{"formula": "cadmium thiochromite thiospinel", "case": "on the lattice of MnCr2S4", "xc": "HSEsol", "remark": "doubtful: the step to a band edge, which was taken from another method's bands, may not hold here", "calculated E_gap [eV]": 1.58, "observed": "unstrained CdCr2S4 (spinel, Fd-3m): optical gap 1.57 eV (absorption edge)"}
{"formula": "B1 scandium(III) nitride", "case": "-3% biaxial strain in the (001) plane", "xc": "B3LYP", "calculated E_gap [eV]": 1.24, "observed": "unstrained ScN (rock salt, Fm-3m): band gap 1.2 eV (ARPES)"}
{"formula": "tetragonal BaNi2Bi2O", "sg": "P4/mmm, no. 123", "xc": "PW91", "remark": "doubtful", "calculated E_gap [eV]": 0.00}
{"formula": "tetragonal VF2 (vanadium difluoride)", "sg": "P42/mnm, no. 136", "case": "+0.5% biaxial strain in the (001) plane", "xc": "GGA-PBEsol", "calculated E_gap [eV]": 0.55}
{"formula": "trigonal W4S3Se5", "sg": "P3m1, no. 156", "case": "+2% biaxial strain in the (0001) plane, other dimensions held", "xc": "PBE+D3(BJ)", "calculated E_gap [eV]": 0.45}
{"formula": "orthorhombic Ta3NbO10", "sg": "Amm2, no. 38", "xc": "HSE06@PBE", "calculated E_gap [eV]": 4.64}
{"formula": "SrPbSn2O6", "sg": "Amm2", "xc": "PBE0", "calculated E_gap [eV]": 3.31}
{"formula": "trigonal GaAl2Sb3", "sg": "P-3m1, no. 164", "xc": "HSEsol", "calculated E_gap [eV]": 0.00}
{"formula": "InB5N6", "sg": "P-6m2", "xc": "r2SCAN+D3(BJ)", "calculated E_gap [eV]": 0.00}
{"formula": "Mo2SSe3", "sg": "P3m1", "case": "+3.6% uniaxial strain along [0001], other dimensions held", "xc": "GGA-PBEsol", "calculated E_gap [eV]": 0.63}
{"formula": "tetragonal Pb2ZrRuO6", "sg": "P4/mmm, no. 123", "xc": "HSE", "calculated E_gap [eV]": 0.00}
{"formula": "monoclinic In4Al2P3Sb3", "sg": "Cm, no. 8", "xc": "PBE+D3", "calculated E_gap [eV]": 0.00}